Compound & Space group & System & measured & Theory & Remark & Highest Γ-point phonon frequency [cm⁻¹] \\
\hline
TaCoSi & #216 & - & - & PET-OMat-S (machine-learned potential) & without LO-TO splitting & 320 \\
Cs2AgCuTe2 & P-6m2 & - & - & SevenNet-0 (machine-learned potential) & without LO-TO splitting & 155 \\
TaNb$_{6}$ & #139 & - & - & DFT-PBEsol & without LO-TO splitting & 218 \\
CaGd2Zn6 & P6/mmm & - & - & MACE-MPA-0 (machine-learned potential) & without LO-TO splitting & 161 \\
Cs$_{2}$CdPH & #11 & - & - & PET-OMat-S (machine-learned potential) & without LO-TO splitting & 1085 \\
TaIr & Pnma & - & - & PET-OMat-S (machine-learned potential) & without LO-TO splitting & 190 \\
AgAl2S4 & P-42m & - & - & MACE-MPA-0 (machine-learned potential) & without LO-TO splitting & 413 \\
C$_{8}$H$_{5}$NiS$_{5}$ & #4 & at 1.5 GPa & - & r2SCAN+D3(BJ) & without LO-TO splitting & 3267 \\
neptunium monosulfide & #221 & - & - & PBEsol+D3(BJ) & without LO-TO splitting & 230 \\
YNb$_{2}$Ru$_{3}$ & #123 & - & - & MACE-MPA-0 (machine-learned potential) & without LO-TO splitting & 203 \\
KCdPS$_{4}$ & #82 & - & - & SevenNet-0 (machine-learned potential) & without LO-TO splitting & 472 \\
yttrium tantalate & #115 & - & YTaO4 (C2/c): highest zone-centre phonon 825 cm⁻¹ (powder, Raman at room temperature) & DFT-PBEsol & without LO-TO splitting & 664 \\
Nb$_{8}$Cd & #139 & - & - & DFT-PBEsol & without LO-TO splitting & 233 \\
nickel tantalate & #65 & - & - & PET-OMat-S (machine-learned potential) & not the ground state; without LO-TO splitting & 860 \\
Co$_{2}$AgPd & #11 & - & - & PET-OMat-S (machine-learned potential) & without LO-TO splitting & 267 \\
TiTaNi$_{5}$Pt & #25 & - & - & DFT-PBEsol & without LO-TO splitting & 266 \\